formula	space group	functional	result	experiment
quicksilver	Fd-3m, no. 227	PBE	formation energy -0.01 eV atom⁻¹	-
As$_6$La$_7$Pt$_4$	R3m, no. 160	the learned potential PET-MAD, at its own relaxed structure and not DFT's	relaxed volume (MLIP only) 25.77 Å3/atom; formation energy ΔE$_f$ predicted by a machine-learned interatomic potential (MLIP) for its own relaxed structure -1.546 eV atom⁻¹; energy above hull after MLIP-only relaxation 32 meV atom⁻¹	-
lithium vanadium disulfide	R-3m, no. 166	r2SCAN	energy above the convex hull of competing phases 14 meV atom⁻¹	-
CuSe$_2$Y	P2$_1$/c, no. 14	HSE06	computed lowest direct bandgap 1.79 eV	-
VO(OH)	Pc	r²SCAN+U	largest atomic magnetic moment 1.50 Bohr magnetons; J$_s$ 0.00 T; energy of the lowest non-ferromagnetic order relative to the ferromagnetic state -13 meV per magnetic atom	-
potassium tetrafluoroiodate(III)	I4/mcm, no. 140	r²SCAN+rVV10	magnetization M 0.00 μ_B/atom	-
BiCsHg	P3$_1$21, no. 152	PBE	crystallographic density D$_x$ 5.85 g cm⁻³; energy above the convex hull of competing phases 41 meV atom⁻¹; energy of cohesion 1.40 eV atom⁻¹	-
ILa$_2$Ni$_2$	I4/mmm, no. 139	r2SCAN	formation energy -0.52 eV atom⁻¹	-
titanous chloride	R-3c, no. 167	PBE	crystallographic density D$_x$ 2.75 g cm⁻³; energy above the convex hull of competing phases 116 meV atom⁻¹; energy of cohesion 3.95 eV atom⁻¹; DOS at the Fermi level 1.00 per eV per atom	TiCl3 (hexagonal): density 2.64 g/cm³ (298 K); TiCl3 (phase not stated): cohesive energy 3.93 eV per atom (heats of formation)
H$_6$MgNiO$_6$	P1, no. 1	r²SCAN, on the structure from r²SCAN+rVV10	high-frequency dielectric constant calculated with r2SCAN 4.33	-
LaRuSi	P4/nmm, no. 129	r²SCAN+rVV10	lowest plasma frequency ω$_p$ along any direction 3.38 eV; maximum directional plasma frequency ω$_p$,max 3.96 eV; root-mean-square band velocity at E$_F$ 3.74 10⁵ m/s; resistivity–MFP product 15.4 10⁻¹⁶ Ω m²; ρλ figure of merit along the optimum axis 12.3 10⁻¹⁶ Ω m²; ρ$_{0λ}$ along the worst transport axis 17.6 10⁻¹⁶ Ω m²	-
CuHfRbS$_3$	Cmcm, no. 63	r²SCAN+rVV10	atomic volume 21.9 Å3/atom	-
LiCu2NbSe4	I-4	r²SCAN+rVV10	magnetization M 0.00 μ_B/atom	-
Tl2Ge(BO3)2	R-3	r²SCAN+rVV10	atomic volume 13.9 Å3/atom	-
Au$_2$MgS$_2$	I-42d, no. 122	r2SCAN	energy above the convex hull of competing phases 101 meV atom⁻¹	-
anhydrous potassium alum	P-3m1, no. 164	r2SCAN	atomic volume 13.6 Å3/atom	KAl(SO4)2 (P321): volume 12.72 Å³/atom (diffraction)